First-principles data

- CoNiTi2O6 in R3: PBE+U largest spin moment on one atom 2.710 μB
- GeSn2 in P-3m1, at 1.5 GPa: DFT-PBE volume 31.1 Å³ per atom
- SnGe3Si8 in No. 156, uniaxially strained by -1% along [0001]: DFT-PBE mean transverse strain 0.168 %
- GeSiO4 in No. 20, [010]–[100] shear strain: +2.4%: DFT-PBE electron effective mass 0.54 electron masses
- Hg2SeTe in No. 160, using the Cd2SeTe cell parameters: DFT-PBEsol mean distance to the nearest neighbour 2.683 Å, mean distance from the Hg site to its 4 nearest neighbours 2.727 Å
- ZrSSe, two-dimensional crystal: DFT (LDA) ionization energy 5.89 eV
- hafnium trisulfide (HfS3) in No. 11: rSCAN theoretical band gap 1.26 eV; vs experimental value: band gap 2.45 eV (monoclinic P2_1/m, single crystal, UV-VIS absorption)
- Y2InGaO6 in No. 187: SCAN hole mass (harmonic mean over directions) 1.181 m_e
- Mn3Co3AsP2 in No. 174: DFT-PBEsol (remark: doubtful) spin polarisation near the Fermi level -50.64 %
- Pb3Sn2S2Se3 in R3m, +3% biaxial strain in the (001) plane, other dimensions held: MACE-MPA-0 (machine-learned potential) energy relative to the unstrained cell 8.488 meV/atom, mean in-plane stress, positive in tension 1.697 GPa
- 1T-palladium ditelluride, +0.8% equibiaxial strain in (0001): DFT-PBE volume 25.8 Å³ per atom; vs experimental value: unstrained PdTe2 (P-3m1): volume 23.90 Å³/atom (113 K, diffraction)
- CdZnSeTe in P3m1, +2.25% biaxial strain in the (11-20) plane: DFT-HSE06 theoretical smallest direct gap 1.297 eV
- Mg3ZnO4 in No. 123, 20 GPa: DFT-PBEsol static dielectric constant 9.4
- Bi2S2Te in I41md: r²SCAN+D3(BJ) theoretical band gap 1.40 eV
- elpasolite Cs2NaBiF6 in Fm-3m: PBEsol+D3(BJ) hole mass (harmonic mean over directions) 5.464 m_e
- Ni in I4/mmm, at 2 GPa: AM05 density of states within about 0.2 eV of the Fermi level 1.465 states/eV per atom, mean Fermi velocity 3.072 10⁵ m/s, spin polarisation near the Fermi level -67.21 %, largest spin moment on one atom 0.588 μB; vs experimental value: Ni (Fm-3m) at ambient pressure: ordered moment 0.6 μB (for Ni, reduced to saturation at 0 K)